Simulation summary

V2GaC (P63/mmc), (11-20) surface, 5.8 Å film
functional: PBEsol
density of states N(E) averaged over approximately E_F ± 0.2 eV: 0.612 states/eV per atom

Pd4Pt5Ru (P4/mmm, No. 123)
functional: PBEsol
density of states N(E) averaged over approximately E_F ± 0.2 eV: 1.581 states/eV per atom
Hill shear modulus: 86.25 GPa
Young's modulus E in the Hill approximation: 232.8 GPa
c11: 408.1 GPa
c12: 163.3 GPa
c13: 212.9 GPa

Ca4Pt3Ag (R-3m)
functional: PBEsol
density of states N(E) averaged over approximately E_F ± 0.2 eV: 0.262 states/eV per atom
Hill shear modulus: 30.27 GPa
Young's modulus E in the Hill approximation: 79.43 GPa
c11: 114.1 GPa
c12: 52.03 GPa
c13: 45.22 GPa

GeNdTi (P4/nmm, No. 129)
functional: HISS
density of states N(E) averaged over approximately E_F ± 0.2 eV: 0.660 states/eV per atom
spin polarization P close to the Fermi level: 78.98 %
maximum local spin moment: 3.656 μB
observed: ordered moment = 2.6 μB (for Nd, 2 K, neutron powder diffraction)

(100)-oriented BaLaSi2 surface (Cmcm, No. 63), 4.6 Å film
functional: r2SCAN
remark: doubtful
density of states N(E) averaged over approximately E_F ± 0.2 eV: 0.770 states/eV per atom

Mg2Pd3Sb, film with its surfaces parallel to the (11-20) planes, about 9 Å thick (on the ordered crystal's own axes), with Cd for the outermost Mg
functional: vdW-DF2
density of states N(E) averaged over approximately E_F ± 0.2 eV: 0.373 states/eV per atom

AgAl2Cu2 (P4/mbm, No. 127)
functional: LDA
density of states N(E) averaged over approximately E_F ± 0.2 eV: 0.270 states/eV per atom

BaMg5Pt2 (Immm), (100) surface, 10.8 Å film
functional: HISS
remark: doubtful
density of states N(E) averaged over approximately E_F ± 0.2 eV: 0.354 states/eV per atom